DFT results

| Crystal | Symmetry | Case | Functional | Result | measured |
|---|---|---|---|---|---|
| AuAg₂Pd₆Mg₃ | C2/m | -0.8% biaxial strain in the (001) plane | optB88-vdW | density of states within about 0.4 eV of the Fermi level 0.377 states/eV per atom | - |
| ZnCs₂Cl₄F | P4/mmm | - | DFT-PBEsol | highest zone-centre vibration of the computed cell 242.7 cm⁻¹ | - |
| MoHf₂Si₆ | C222 | - | AM05 | volume 15 Å³/atom | - |
| Al₂ZnNiIr₂Zr₃ | Amm2 | on the lattice of Ti3Ir2NiZnAl2 | HSE12s | density of states within about 0.2 eV of the Fermi level 0.373 states/eV per atom | - |
| Al₂CdW | I4/mmm | - | DFT-HSE06 | calculated band gap 0.0 eV | - |
| Cd3Hg2Zn2Se7 | R3m | - | DFT-PBEsol | shear modulus (Hill average) 16.94 GPa; Young's modulus (Hill average) 46.01 GPa; elastic constant C11 79.05 GPa; elastic constant C12 41.03 GPa; elastic constant C13 38.66 GPa; elastic constant C33 92.96 GPa | - |
| MnCuYGe₂ | I4̄m2 | +1.5% uniaxial strain along [110] | DFT-HSE06 | volume 18 Å³/atom | - |
| zinc metasilicate | R3̄c | - | DFT-PBEsol | volume 11 Å³/atom | ZnSiO3 (C2/c): volume 11.05 Å³/atom (diffraction) |
| CuGeF₆ | P1̄ | -0.5% biaxial strain in the (001) plane | SevenNet-0 (machine-learned potential) | energy relative to the unstrained cell 0.069 meV/atom; mean in-plane stress, positive in tension -0.175 GPa | - |
| CoPtF6 | R-3 | +1.6% biaxial strain in the (10-10) plane | r2SCAN+rVV10 | largest spin moment on one atom 2.702 μB | - |
| ZnC₄H₄S₄ | C2 | - | DFT-r2SCAN | mean distance from S to its nearest neighbour 1.684 Å | - |
| YGe₃ | Cmcm | - | AM05 | density of states within about 0.2 eV of the Fermi level 0.312 states/eV per atom | - |